When AgAuPdSn₂ in P3m1, #156 is calculated with HSE06, the volume is 21 Å³ per atom. We ran LAK on Mg₅O₆Zn in P-6m2, #187 (+2% biaxial strain in the (11-20) plane) and found that its theoretical smallest direct gap is 3.490 eV. We ran mBJ on AgF₃Zn in Pm-3m, #221 (on the lattice of KZnF3) and found that its theoretical band gap is 4.4 eV. When OPb in P2₁3, #198 (on the lattice of SnO) is calculated with rSCAN, the theoretical band gap is 2.4 eV. When unstrained OPb (litharge (α, tetragonal), P4/nmm) is measured, the band gap is 1.9 eV. We ran HSE06 on Ru2Al3 in I4/mmm (-4.5% biaxial strain in the (110) plane) and found that its lowest optical phonon at the zone centre (negative if imaginary) is 139.9 cm⁻¹. We ran SevenNet-l3i5 (machine-learned potential) on TaHf2Mo3Al2 in C2 and found that its energy of formation is -0.3 eV per atom. We ran rVV10 on ClSeV in C2/m, #12 and found that its net moment is 0.1 μB per atom. When HfO₆SnZn₂ in R3, #146 is calculated with evGW0@r²SCAN, the theoretical band gap is 4.7 eV. When CsI₃Pb in R-3c, #167 is calculated with r2SCAN, the theoretical smallest direct gap is 2.028 eV. When Si₃Y₂ in Imm2, #44 is calculated with HSE06, the volume is 21 Å³ per atom. When CGe₃ in P3m1, #156 is calculated with GFN1-xTB (tight binding), the lowest optical phonon at the zone centre (negative if imaginary) is 60.86 cm⁻¹. When Ac₄BrClN₂O₂ in Cm, #8 is calculated with r2SCAN, the energy of formation is -2.6 eV per atom. We ran r2SCAN on BeTe₂Zn in Pmc2₁, #26 and found that its volume is 25 Å³ per atom. When Al₂Ga₂N₃P in Cm, #8 is calculated with LDA (remark: doubtful: the gap is so narrow that the bands may be inverted), the hole mass (harmonic mean over directions) is 0.349 m_e. We ran r²SCANh on F₄PTl in C2, #5 and found that its theoretical smallest direct gap is 5.208 eV. When CaO2 in Immm is calculated with r2SCAN, the lowest optical phonon at the zone centre (negative if imaginary) is 231.0 cm⁻¹. We ran MACE-MPA-0 (machine-learned potential) on OZnZr₃ in Pm-3m, #221 and found that its highest zone-centre vibration of the computed cell is 504.2 cm⁻¹. When HfW5Ga2 in P-4m2 is calculated with r2SCAN (remark: doubtful), the density of states within about 0.2 eV of the Fermi level is 0.367 states/eV per atom. We ran PBEsol on Al₂Ga₃N₄P in R3m, #160 (+1% biaxial strain in the (10-10) plane) and found that its density of states within about 0.2 eV of the Fermi level is 0.071 states/eV per atom, its energy relative to the unstrained cell is 2.533 meV/atom and its mean in-plane stress, positive in tension is 3.184 GPa. When CaO₆SeZn₂ in R3, #146 is calculated with r2SCAN, the lowest optical phonon at the zone centre (negative if imaginary) is 102.1 cm⁻¹, the mean electronic relative permittivity is 3.974, the long-wavelength refractive index (mean over directions) is 1.994 and the birefringence (extraordinary less ordinary index) is -0.042. We ran HSE06+D3(BJ) on In5GaSe3S3 in P3m1 (+2.25% biaxial strain in the (0001) plane) (remark: without LO-TO splitting) and found that its top optical phonon is 283 cm⁻¹. When AsYZr in P4/nmm, #129 is calculated with r²SCAN-L, the energy of formation is -1.1 eV per atom. When AuLaOSe in P4/nmm, #129 is calculated with r2SCAN, the density is 9.006 g/cm³, the mean distance to the nearest neighbour is 2.596 Å, the lattice constant a is 4.117 Å, the lattice constant c is 9.374 Å and the mean distance from the Au site to its 8 nearest neighbours is 2.855 Å. We ran LDA on CeMgSn in I4/mmm, #139 (+3% biaxial strain in the (100) plane) and found that its density of states within about 0.2 eV of the Fermi level is 3.508 states/eV per atom, its spin polarisation near the Fermi level is 78.03 % and its largest spin moment on one atom is 0.758 μB. Experimentally, unstrained CeMgSn (Pnma) has an ordered moment of 1.45 μB (for Ce, 2 K, neutron powder diffraction). When PdTl2Cl6 in Fm-3m is calculated with HSE06, the elastic constant C44 is 7.35 GPa, the Poisson's ratio (Hill average) is 0.295, the longitudinal speed of sound in a polycrystal is 2.166 km/s, the transverse speed of sound in a polycrystal is 1.168 km/s and the elastic Debye temperature is 128.3 K. We ran PBEsol on KPSr in F-43m, #216 and found that its theoretical band gap is 1.2 eV. When Au₂Cs₂S₃SeZr in P1, #1 is calculated with PBEsol, the volume is 28 Å³ per atom. When ScTa3Ag4 in I4mm is calculated with PBEsol, the bulk modulus is 152 GPa. We ran r2SCAN on TiNb2 in I4/mmm and found that its lattice constant a is 3.307 Å, its lattice constant c is 9.706 Å, its density is 7.312 g/cm³, its mean distance to the nearest neighbour is 2.815 Å and its mean distance from Ti to its 14 nearest neighbours is 3.041 Å. We ran HSEsol on Ag₃SrZn₂ in P6/mmm, #191 (on the lattice of SrMg2Ag3) and found that its density of states within about 0.2 eV of the Fermi level is 0.285 states/eV per atom. We ran r2SCAN on CaPd3B in P4mm (+1.5% shear strain between [001] and [110]) and found that its mean distance to the nearest neighbour is 2.265 Å, its shortest distance from Ca to its first shell of neighbours is 2.883 Å and its longest distance from Ca to its first shell of neighbours is 3.290 Å. When CaCu₂GaGe in I4mm, #107 is calculated with SG4, the density of states within about 0.2 eV of the Fermi level is 0.411 states/eV per atom.